{"compound": "Al₂Ga₄PAs₅", "space_group": "Pmm2, no. 25", "method": "DFT-HSE06", "theoretical band gap Eg [eV]": 1.95}
{"compound": "Mn₂N", "space_group": "P6₃/mmc, no. 194", "system": "at p = 4 GPa", "method": "WC", "mean density of states in a window of roughly ±0.2 eV centred on EF [states/eV per atom]": 0.838}
{"compound": "double perovskite Ba₂ScTaO₆", "space_group": "Fm3̄m, no. 225", "measured": "band gap = 4.66 eV (powder, diffuse reflectance)", "method": "SCAN", "theoretical band gap Eg [eV]": 3.62}
{"compound": "CsRbK2BeAs2", "space_group": "R3m", "method": "DFT-r2SCAN", "formation enthalpy [eV per atom]": -0.55}
{"compound": "La₂GaFeO₆", "space_group": "R3̄, no. 148", "method": "PET-OMat-S (machine-learned potential)", "remark": "not the ground state", "average volume per atom [A^3/atom]": 12.3}
{"compound": "GeSiC2", "space_group": "R3m", "system": "at 5 GPa", "method": "DFT-r2SCAN", "average volume per atom [A^3/atom]": 11.3}
{"compound": "Ta₂Nb₃Mn", "space_group": "R3̄m, no. 166", "method": "SOGGA", "mean density of states in a window of roughly ±0.2 eV centred on EF [states/eV per atom]": 0.542}
{"compound": "MoAl2", "space_group": "Cmmm", "method": "DFT-PBEsol", "remark": "without LO-TO splitting", "highest Γ-point phonon frequency [cm⁻¹]": 412}
{"compound": "TiIr2In", "space_group": "P4/mmm", "method": "DFT (LDA)", "average volume per atom [A^3/atom]": 15.3}
{"compound": "CsRbNa₂Se₂", "space_group": "P4mm, no. 99", "method": "PET-OMat-S+D3(BJ) (machine-learned potential)", "compression modulus [GPa]": 20}
{"compound": "HfIr", "space_group": "P4/mmm, no. 123", "system": "same cell size and shape as NbIr", "method": "MS2", "mean density of states in a window of roughly ±0.2 eV centred on EF [states/eV per atom]": 0.763, "avg. Fermi velocity vF [10⁵ m/s]": 6.582}
{"compound": "Hf₃Ir₆Zn₂Ga", "space_group": "Immm, no. 71", "method": "DFT (LDA)", "remark": "doubtful: it includes the strain energy of another functional's geometry", "formation enthalpy [eV per atom]": -0.80}
{"compound": "Y₃Zr₃Sb₅As", "space_group": "Cm, no. 8", "method": "DFT-PBEsol", "formation enthalpy [eV per atom]": -0.99}
{"compound": "In₇P₂As₂Sb₃", "space_group": "I4̄m2, no. 119", "method": "PET-MAD-S 1.6 (machine-learned potential)", "polycrystalline shear modulus in the Voigt-Reuss-Hill approximation [GPa]": 24.38, "isotropic Young's modulus in the Voigt–Reuss–Hill (VRH) scheme [GPa]": 63.27, "stiffness matrix element C11 [GPa]": 89.12, "stiffness matrix element C12 [GPa]": 24.78, "stiffness matrix element C13 [GPa]": 41.67, "stiffness matrix element C33 [GPa]": 74.16}
{"compound": "HfZrS₃Te", "space_group": "P3m1, no. 156", "method": "rVV10", "remark": "without LO-TO splitting", "highest Γ-point phonon frequency [cm⁻¹]": 312}
{"compound": "Cs2HfBrI5", "space_group": "I4mm", "method": "AM05", "remark": "doubtful", "hole effective mass (harmonic mean over directions) [m₀]": 0.848}